PBE predicts that orthorhombic Si3Ge2C3 (space group No. 35) (+1.5% equibiaxial strain in (001), other strain components zero) has a strain energy E_s of 6.193 meV/atom and an average in-plane stress (tensile positive) of 4.817 GPa.

PET-OMAD-S (machine-learned potential) predicts that monoclinic GeSiN2O (space group No. 9) (+3% (010) biaxial strain) has a strain energy E_s of 18.85 meV/atom and an average in-plane stress (tensile positive) of 7.730 GPa.

PBEsol predicts that orthorhombic W3Ge2Si4 (space group No. 42) (+0.8% (010) biaxial strain) (remark: doubtful) has a density of states within about 0.2 eV of the Fermi energy of 0.141 states/eV per atom.

PBEsol predicts that rock-salt ZnTe (space group Fm-3m) has a V/N of 22.7 Å^3/atom. Measurements on ZnTe (F-43m) find a volume of 28.08 Å³/atom (diffraction).

PBEsol predicts that orthorhombic CdZnSSe (space group No. 25) (remark: without LO-TO splitting) has a top zone-centre optical mode of 269 cm⁻¹.

MACE-MPA-0 (machine-learned potential) predicts that tetragonal ZnGeSi2N4 (space group No. 82) has a V/N of 11.6 Å^3/atom.

PBEsol gives orthorhombic ScZrTaV (space group No. 25) (+2.25% (001) biaxial strain) a V/N of 18.9 Å^3/atom.

PBEsol predicts that rhombohedral BaPb3 (space group No. 166) has a V/N of 32.7 Å^3/atom.

PBE predicts that beta-lithium orthovanadate (uniaxially strained by -1.6% along [010]) has a unit-cell edge length a of 6.383 Å, a unit-cell edge length b of 5.385 Å, a unit-cell parameter c of 5.023 Å, a crystal density of 2.611 g cm⁻³, a nearest-neighbor distance averaged over all atoms of 1.819 Å and a shortest center-to-vertex distance in the V coordination polyhedron of 1.726 Å. In the lab, Li3VO4 (Pmn21) shows a = 6.336, b = 5.456, c = 4.96 Å (powder X-ray diffraction, on the paper's own axes).

Stillinger-Weber (force field) gives trigonal ordered ZnS0.5Se0.5 (space group No. 156) (+1% (0001) biaxial strain) a strain energy E_s of 1.765 meV/atom and an average in-plane stress (tensile positive) of 1.318 GPa.

PBEsol predicts that rhombohedral Ca3Mg3Gd2 (space group No. 166) (+2.4% (0001) biaxial strain) has a largest local magnetic moment (spin contribution) of 6.925 μB, a strain energy E_s of 7.266 meV/atom and an average in-plane stress (tensile positive) of 1.618 GPa.

PBE predicts that tetragonal Sr2TaSnO6 (space group No. 123) (keeping the Ba2TaSnO6 lattice) has a density of states within about 0.2 eV of the Fermi energy of 0.094 states/eV per atom.